DFT results

With PBEsol, we obtain for a two-dimensional structure of Ga3Se2S an E_vac − E_CBM of 4.04 eV.
Calculations on Cd4STeSe2 in Pm with PBEsol+D3 (remark: doubtful) yield a hole effective mass (harmonic mean over directions) of 0.140 m_0.
Calculations on ordered In0.5Al0.5Sb0.5As0.5 (11-20) in P3m1, #156 (thickness t = 15.3 Å) with PBE yield a VBM depth below vacuum of 4.84 eV.
Calculations on a neutral missing Te atom (site 8 of 8) in NbW3Te8 in Pm, #6 (24-atom cell, μ_i = μ_i(pure element)) with rev-vdW-DF2 yield an E_f of 2.14 eV.
Calculations on the (110) surface of B2 NiAl in Pm-3m (18.2 Å film) with PW91 yield an electronic density of states near the Fermi level (within about 0.2 eV) of 0.465 states/eV per atom.
Calculations on a neutral Zn vacancy (site 1 of 3) in MgZn3S4 in P3m1 (32-atom cell, from the pure elements) with r2SCAN (remark: doubtful: it includes the strain energy of another functional's geometry) yield an E_f of 4.63 eV.
With LDA, we obtain for a neutral missing Si atom (site 1 of 5) in CSi5 in P3m1, #156 (Si-rich case, periodic cell with 24 atoms) (remark: doubtful: it includes the strain energy of another functional's geometry) an E_f of 2.30 eV.
Calculations on ordered W0.25Mo0.75 (0001) in R-3m, #166 (thickness t = 3.6 Å) with PBEsol yield a work function φ of 4.23 eV.
Measurements on NiSi2 (Fm-3m) find a work function of 5.03 eV. Calculations on nickel disilicide (111) in Fm-3m, #225 (thickness t = 15.6 Å) with PBEsol yield a work function φ of 4.63 eV.
Calculations on InAlO3 (11-20) in R3c, #161 (thickness t = 10.3 Å) with vdW-DF-cx yield a VBM depth below vacuum of 6.66 eV.
Calculations on FeCo3 in Pmmm, #47 with PBEsol yield a net magnetic moment μ of 1.80 Bohr magnetons per atom.
Calculations on a (001) film of IrCo (about 9 Å thick ({311} on the underlying cubic axes), with Ru for the outermost Ir) with PBEsol yield a calculated energy gap of 0.00 eV.
Calculations on the (100) surface of Sc2Ni2Sn in P4/mbm (10.5 Å film) with PET-OMat-S (machine-learned potential) yield a γ_surf of 1.32 J m⁻².
With PET-OMat-S (machine-learned potential), we obtain for Sc3CoC4 (100) in Immm, #71 (thickness t = 6.8 Å) a γ_surf of 1.63 J m⁻².
With r2SCAN, we obtain for Ga2AlP2As (100) in I-4m2, #119 (thickness t = 3.9 Å) a calculated energy gap of 2.10 eV.
Calculations on the (11-20) surface of anti-CdI2-type Ti2O in P-3m1 (4.5 Å film) with PBE yield an electronic density of states near the Fermi level (within about 0.2 eV) of 1.060 states/eV per atom.
Experimentally, TiC (Fm-3m) has a formation enthalpy of -184.1 kJ/mol, or -0.954 eV/atom (298.15 K, oxygen bomb calorimetry). With PBEsol, we obtain for rock-salt TiC in Fm-3m a formation enthalpy of -0.90 eV/atom.
With PBEsol, we obtain for a neutral missing Be atom (site 4 of 5) in Be5O4S in R3m, #160 (40-atom supercell) a mean outward NN displacement Δr around the defect of 0.136 Å and a largest displacement of a host atom of 0.235 Å.
With PBE, we obtain for Bi6Sb2AsPO8Cl2 in P1, #1 (remark: doubtful) a hole effective mass (harmonic mean over directions) of 1.109 m_0.
With PBE+D3(BJ), we obtain for Al2NP (11-20) in R-3m, #166 (thickness t = 6.3 Å) an electronic density of states near the Fermi level (within about 0.2 eV) of 0.143 states/eV per atom.
With MACE-MPA-0 (machine-learned potential), we obtain for FeNi4 in C2/m, #12 a formation enthalpy of -0.03 eV/atom.
With PBE+D3(BJ), we obtain for Ti3Mo2WSe12 in P-62m, #189 a crystallographic density D_x of 6.652 g cm⁻³, a mean nearest-neighbour (NN) spacing of 2.541 Å, a lattice constant a of 5.812 Å, a lattice parameter c of 12.52 Å, an average distance d_avg from Mo to the 6 nearest atoms of 2.545 Å and an average distance d_avg from W to the 6 nearest atoms of 2.544 Å.
In the lab, C (R-3m) shows a = 2.461, c = 10.061 Å (graphite β, rhombohedral, hexagonal axes). In the lab, C (lonsdaleite (hexagonal diamond), P63/mmc) shows a density of 3.51 g/cm³ (calculated density). Calculations on rhombohedral graphite (carbon) with rVV10 yield a lattice constant a of 2.470 Å, a lattice parameter c of 10.12 Å, a crystallographic density D_x of 2.237 g cm⁻³, a mean nearest-neighbour (NN) spacing of 1.426 Å and a mean layer spacing of 3.374 Å.
Calculations on ordered Mg0.5Zn4.5SnO6 in P31m, #157 with PBEsol yield a calculated energy gap of 0.00 eV.
Experiment gives SrNbO3 (Pnma) a volume of 13.07 Å³/atom (diffraction). With MACE-MPA-0 (machine-learned potential), we obtain for SrNbO3 in R-3m, #166 a volume per atom of 13.6 A^3/atom.
With PBE, we obtain for the (10-10) surface of Pb3STe2 in P-3m1 (11.7 Å film) a VBM depth below vacuum of 4.56 eV.
With PBE, we obtain for NaSrP (10-10) in P-62m, #189 (thickness t = 6.7 Å) an E_vac − E_CBM of 2.46 eV.
Calculations on In3Al2GaN6 (010) in Cm, #8 (thickness t = 10.0 Å) with PBE+D3 yield a VBM depth below vacuum of 5.15 eV.
Calculations on SnGeSiN4 in Cc, #9 with PBEsol yield a static dielectric constant ε_0 of 14.1.
Calculations on Si incorporated on the N sublattice (next to 2 In, 2 Sc and 2 Y) in ordered YSc0.5In0.5N2 in Pmmm, #47 (substituted fraction x = 1/16) with PBE (remark: doubtful) yield a total spin magnetic moment of the cell of 0.333 μ_B and a largest atomic spin magnetic moment of 0.076 μ_B.
Calculations on TaNb2WO8 (010) in Cmm2, #35 (thickness t = 10.5 Å) with PBE (remark: doubtful: it includes the strain energy of another functional's geometry) yield a γ_surf of 1.26 J m⁻².
Calculations on the (101) surface of CuO in P42/mmc (10.1 Å film) with PBEsol yield a γ_surf of 0.77 J m⁻².